DFT results

Ba<sub>2</sub>LaSbO<sub>6</sub> (space group R-3, #148), biaxially strained by -1.5% in the (0001) plane / PET-OMat-S (machine-learned potential) / volume: 16.4 Å³/atom
Ba<sub>5</sub>AuZn<sub>4</sub> intermetallic (space group P4/mmm, #123) / GAM / volume: 37.2 Å³/atom
HfZr<sub>2</sub>PtAu<sub>2</sub>Al<sub>3</sub> (space group Amm2, #38), biaxially strained by -1.5% in the (001) plane / optB88-vdW / calculated band gap: 0.00 eV
potassium niobium selenide KNbSe<sub>2</sub> (space group P6<sub>3</sub>/mmc, #194) / optB88-vdW / volume: 23.2 Å³/atom; vs measured: volume = 22.34 Å³/atom (diffraction)
ZrVTi2Si4 (space group Pmmm) / GGA-PBEsol / volume: 14.6 Å³/atom
Pb<sub>4</sub>Po<sub>3</sub>Te (space group Pm-3m, #221) / GGA-PBEsol / calculated smallest direct gap: 0.234 eV
BaSrScFeO₆ (space group F4̄3m, #216) / TASK (remark: not the ground state) / largest spin moment on one atom: 2.787 μB
ordered SrRhGe<sub>0.5</sub>Si<sub>0.5</sub> (space group P4mm, #99), biaxially strained by -2% in the (001) plane / r²SCAN / calculated band gap: 0.00 eV
beryllium selenide BeSe (space group P6<sub>3</sub>/mmc, #194), at p = 4 GPa / LDA / mean electron effective mass: 0.43 m_e
AgCu7 (space group Fm-3m) / MACE-MPA-0 (machine-learned potential) / shear modulus (Hill average): 44.99 GPa / Young's modulus (Hill average): 120.5 GPa / elastic constant C11: 154.2 GPa / elastic constant C12: 109.7 GPa / elastic constant C44: 71.91 GPa / Poisson's ratio (Hill average): 0.339
MoRu<sub>4</sub>Cu intermetallic (space group I422, #97) / PBEsol+DMFT / largest lasting moment of a d shell in the paramagnet: 0.197 μB / largest instantaneous moment of a d shell: 1.759 μB / mass enhancement of the quasiparticles: 1.254
Cs2Cu2Cd2Se3S (space group Cm), +0.75% uniaxial strain along [100] / r²SCAN / hole mass (harmonic mean over directions): 1.357 m_e / energy relative to the unstrained cell: 0.117 meV/atom / uniaxial stress, positive in tension: 0.165 GPa
NiCuAl intermetallic (space group Imma, #74), at p = 4.5 GPa / HISS / volume: 12.0 Å³/atom
V<sub>3</sub>HfCN<sub>3</sub> (space group P4/mmm, #123) / PET-OMat-S (machine-learned potential) / volume: 9.8 Å³/atom
zirconium titanium carbide ZrTi<sub>2</sub>C<sub>3</sub> (space group Immm, #71), [100]–[001] shear strain: +2.4% / GGA-PBEsol / density of states within about 0.2 eV of the Fermi level: 0.153 states/eV per atom / energy relative to the unstrained cell: 3.947 meV/atom / shear stress: 4.846 GPa
SnPt<sub>4</sub>S<sub>3</sub>Se<sub>7</sub> (space group P3m1, #156) / HSE06+D3(BJ) / calculated band gap: 0.54 eV
TaTiRu<sub>3</sub>Co<sub>3</sub> intermetallic (space group P-4m2, #115) / SevenNet-0 (machine-learned potential) / shear modulus (Hill average): 38.04 GPa / Young's modulus (Hill average): 107.8 GPa / elastic constant C11: 243.0 GPa / elastic constant C12: 214.2 GPa / elastic constant C13: 193.3 GPa / elastic constant C33: 261.1 GPa
Pt3Fe4 (space group I4/mmm) / PBEsol+DMFT / largest lasting moment of a d shell in the paramagnet: 2.392 μB / largest instantaneous moment of a d shell: 2.686 μB
TiCoCuAl intermetallic (space group F-43m, #216) / EAM (force field) / lowest optical phonon at the zone centre (negative if imaginary): 163.2 cm⁻¹
Ca2IrGaO6 (space group C2/m), -0.75% biaxial strain in the (010) plane / r²SCAN / volume: 11.3 Å³/atom
barium zinc sulfide Ba<sub>2</sub>ZnS<sub>3</sub> (space group Pnma, #62), biaxially strained by -0.8% in the (001) plane / HSE06 / longest distance from S to its first shell of neighbours: 2.449 Å / strain normal to the (001) plane: 0.582 %
copper zinc zirconium selenide Cu<sub>2</sub>ZnZrSe<sub>4</sub> (space group I-42m, #121) / vdW-DF-cx / calculated band gap: 0.81 eV
La<sub>4</sub>SbP<sub>2</sub>Te (space group P2/m, #10) / r2SCAN+SOC / formation energy: -1.80 eV/atom
NpBr3 (space group P63/m), +2.4% biaxial strain in the (0001) plane / HSE03 / calculated band gap: 2.96 eV
B<sub>5</sub>PAs<sub>3</sub>Sb (space group R3m, #160), biaxially strained by +0.5% in the (0001) plane / r²SCAN / mean electron effective mass: 0.31 m_e
PbMn2F6 (space group P-31m) / PET-OMat-S (machine-learned potential) (remark: without LO-TO splitting) / highest zone-center phonon frequency: 399 cm-1
ordered SnS<sub>0.5</sub>Se<sub>1.5</sub> (space group C2/m, #12), C2/m ordering, 46% unlike pairs / SevenNet-l3i5+D3(BJ) (machine-learned potential) / formation energy: -0.29 eV/atom
Cu2Te (space group C2/m) / LDA / formation energy: -0.03 eV/atom; vs measured: Cu2Te (phase not stated): formation enthalpy = -10 kcal/mol (298 K)
strontium osmium iron oxide SrOsFeO<sub>6</sub> (space group P-31m, #162) / HSE06 (remark: not the ground state) / calculated band gap: 0.00 eV
Au3Cu2 (space group R-3m) / EAM (force field) / elastic constant C44: 32.73 GPa / Poisson's ratio (Hill average): 0.395 / longitudinal speed of sound in a polycrystal: 3.530 km/s / transverse speed of sound in a polycrystal: 1.468 km/s / elastic Debye temperature: 199.9 K
palladium telluride Pd<sub>2</sub>Te<sub>3</sub> (space group R-3, #148) / HSE06 / density of states within about 0.2 eV of the Fermi level: 0.377 states/eV per atom
tin oxide SnO<sub>2</sub> (space group C2/m, #12) / GGA-PBEsol / calculated band gap: 1.30 eV; vs measured: SnO2 (phase not stated): band gap = 3.5 eV (approximate value, undoped n-type)